Calculated properties

- Al3GaSb2As2 (Amm2, no. 38): LC-ωPBE theoretical band gap Eg 5.33 eV
- CdCN2 (R-3m, no. 166): PBEsol mean atomic volume 13.0 Å³/atom [experiment: volume 13.10 Å³/atom (diffraction)]
- HfSnPtSe6 (Cm): rVV10 B0 36 GPa
- Mg3Ge2 (P4/mbm, no. 127): PET-OMAD-S (machine-learned potential) Voigt–Reuss–Hill shear modulus 22.64 GPa, isotropic Young's modulus in the Voigt–Reuss–Hill (VRH) scheme 59.44 GPa, elastic stiffness coefficient c11 87.16 GPa, elastic stiffness coefficient c12 46.59 GPa, elastic stiffness coefficient c13 32.93 GPa, elastic stiffness coefficient c33 79.38 GPa
- Al12Cr, thin film exposing the (001) face, around 8 Å in thickness: PBEsol lattice constant a 7.458 Å, length of lattice vector b 7.458 Å, avg. NN distance rNN 2.623 Å, thickness excluding van der Waals radii 6.247 Å
- RuSn2 (I4/mcm), Bi substituting for Ru, 12.5% Bi: r²SCAN lattice constant a 6.502 Å, lattice parameter c 5.888 Å, average nearest-neighbor distance at the 10-coordinate dopant site 3.039 Å, ΔV/V (per-atom volumes) 5.677 %
- Pt2MnTa (I4/mmm, no. 139): PBEsol elastic stiffness coefficient c12 206.2 GPa, elastic stiffness coefficient c13 185.2 GPa, elastic stiffness coefficient c33 432.0 GPa, elastic stiffness coefficient c44 151.7 GPa, maximum local spin moment 2.830 Bohr magnetons, Hill-averaged Poisson ratio 0.286
- AgHf2S4 (Fd-3m, no. 227), Ag-site Au, 25% Au doping: optB88-vdW DOS within ~0.4 eV of EF 0.375 states/eV per atom
- Ga2Ru4Sc3Hf3 (I4/mmm, no. 139): PBEsol mean atomic volume 16.8 Å³/atom
- K2HfTaO6 (Fm-3m), neutral N interstitial, 40-atom cell: r²SCAN max. displacement of host atoms 0.447 Å
- LuB12(001) (Fm-3m, no. 225), 11.1 Å thick film: rev-vdW-DF2 workfunction 5.57 eV [experiment: LuB12 (phase not stated): work function 4.3 eV (compact sample, effective value at 1900 K, thermionic emission)]
- In4CuAu(101) (P4/mmm, no. 123), 11.1 Å thick film: r²SCAN workfunction 4.17 eV
- Sr2V2O7 (C2/m), (110) surface, 17.6 Å film: HISS+SOC E_vac − E_CBM 2.24 eV
- Bi2Ca5O2 (P4/mmm, no. 123): LDA (remark: doubtful: it includes the strain energy of another functional's geometry) formation energy per atom -1.98 eV/atom
- Ac3O4I (P4/mmm, no. 123): LDA theoretical largest energy gap near the Fermi level 2.542 eV, theoretical HOMO-LUMO gap 2.542 eV
- layered perovskite RuSr2O4(100) (I4/mmm, no. 139), 3.8 Å thick film: PBEsol theoretical band gap Eg 0.00 eV
- MoV2Ge6(001) (C222, no. 21), 6.6 Å thick film: HSE06 theoretical band gap Eg 0.00 eV
- CsCl-type RuTi, Ti-site Sn, 1 out of 16: HSE06 (remark: doubtful: it includes the strain energy of another functional's geometry) substitution energy 0.78 eV
- UCe3B3C5 (Pmm2, no. 25): r²SCAN (remark: doubtful: the cell and its end members may not have kept one structure) formation energy referenced to the Pmm2 phases of U4B3C5 and Ce4B3C5 17.99 meV per atom
- Co7AlSi8 (P1, no. 1), large pair separation: r2SCAN+rVV10 theoretical HOMO-LUMO gap 0.000 eV
- Sn4S5 (I4/m, no. 87): MACE-MPA-0 (machine-learned potential) elastic stiffness coefficient c44 12.89 GPa, Hill-averaged Poisson ratio 0.337, aggregate compressional wave velocity VP 3.997 km/s, transverse elastic wave velocity in the polycrystal 1.984 km/s, θD from elastic constants 227.2 K
- Ga2In3AsSb4(010) (Cm, no. 8), 8.9 Å thick film: HSE06 theoretical minimum direct band gap 1.285 eV
- Pt4V (I4/m, no. 87): PBEsol theoretical band gap Eg 0.00 eV
- hexagonal Laves phase Re2Lu: r²SCAN lattice constant a 5.340 Å, lattice parameter c 8.702 Å, ρ 16.92 g/cm3, avg. NN distance rNN 2.781 Å, minimum distance between any two atoms 2.597 Å [experiment: a = 5.335, c = 8.717 Å (MgZn2 type (C14))]
- bcc Ta(311), 4.5 Å thick film: PBEsol workfunction 3.92 eV [experiment: Ta (A2, Im-3m): work function 4.1 eV]
- NiCu (C2/m): PBEsol net spin moment 0.09 μB/atom
- MnBaPF(100) (P4/nmm, no. 129), 3.9 Å thick film: PBEsol+DMFT theoretical band gap Eg 0.52 eV
- Al3PdCa2SrGe2 (Amm2, no. 38): PBEsol DOS within ~0.4 eV of EF 0.405 states/eV per atom, Voigt–Reuss–Hill shear modulus 46.48 GPa, isotropic Young's modulus in the Voigt–Reuss–Hill (VRH) scheme 113.2 GPa, Γ-point frequency of the computational cell's topmost phonon branch 309.6 cm^-1, formation energy referenced to the P-62m phases of Ca3PdAl3Ge2 and Sr3PdAl3Ge2 5.373 meV per atom, Hill-averaged Poisson ratio 0.217
- Hf2ZnC (P63/mmc): r²SCAN lattice constant a 3.258 Å, lattice parameter c 14.18 Å, ρ 11.07 g/cm3, avg. NN distance rNN 2.439 Å, minimum distance between any two atoms 2.265 Å
- CeYAg4In2 (P4/mmm): PBEsol net spin moment 0.08 μB/atom
- PdCsBr3 (C2/c, no. 15): LDA (remark: doubtful: it includes the strain energy of another functional's geometry) formation energy per atom -1.24 eV/atom
- Mo2WGe3Si3 (Cm, no. 8), neutral Mo vacancy defect (next to 6 Ge and 4 Si), 27-atom supercell, referenced to the pure elements: r2SCAN+D3(BJ)-ATM formation enthalpy 3.12 eV